Computed values

Q: What does r²SCAN give for Na2IrF6 (P-31m) (at 5 GPa)?
A: The volume change is -7.761 %.

Task: estimate the r²SCAN result for Cd5SnSeTe5 (Pm) (fixed SnGe5SeTe5 cell).
Answer: average nearest-neighbour interatomic distance 2.928 Å and average Cd-site bond length (6 nearest neighbors) 3.040 Å

Q: What does HSE06+D3(BJ) give for C6Cl4O2 (P21/c) (at 3 GPa) (remark: without LO-TO splitting)?
A: The ω_max(Γ) is 1786 cm⁻¹.
Measurements on C6Cl4O2 (P21/c) at ambient pressure find a highest zone-centre phonon of 1690 cm⁻¹ (powder, FTIR absorption).

Task: estimate the LDA (VWN) result for PbSe (Cmcm).
Answer: calculated bandgap 0.7 eV
In experiments on PbSe (Fm-3m), the band gap is 0.28 eV (300 K).